Calculated properties

Crystal & Space group & Case & Method & Remark & Result & experimental value \\
\hline
ZrTiV10 & C2/m & - & r2SCAN & - & calculated VBM–CBM gap 0.00 eV & - \\
AgMnO2 & C2/m & - & HISS & not the ground state & calculated VBM–CBM gap 2.77 eV & band gap 1.43 eV (powder, indirect optical transition) \\
Sr2AgMg & P4/mmm & - & r2SCAN & - & ρ 3.855 g/cm^3; average distance from each atom to its closest neighbor 3.450 angstrom; a-axis length 3.939 angstrom; lattice constant c 8.536 angstrom; average distance from the Mg site to its 8 nearest neighbors 3.637 angstrom & - \\
Ga2AlNP2 & Imm2 & P = 2 GPa & r2SCAN & without LO-TO splitting & highest optical phonon frequency at Γ 545 cm^-1 & - \\
K2MgZnAu2Se4 & C222 & - & MS1 & - & E_f -0.85 eV/atom & - \\
Ga3AlN3As & Pm & - & MACE-MPA-0 (machine-learned potential) & - & E_f -0.42 eV/atom & - \\
K2YbCl4 & I4/mmm & - & rMS-RPBEl & - & volume 34.2 A^3/atom & - \\
SbTlF6 & R-3 & - & PBEsol & - & ρ 3.857 g/cm^3; average distance from each atom to its closest neighbor 2.016 angstrom; lattice constant c 16.24 angstrom; average distance from the Sb site to its 6 nearest neighbors 1.909 angstrom & - \\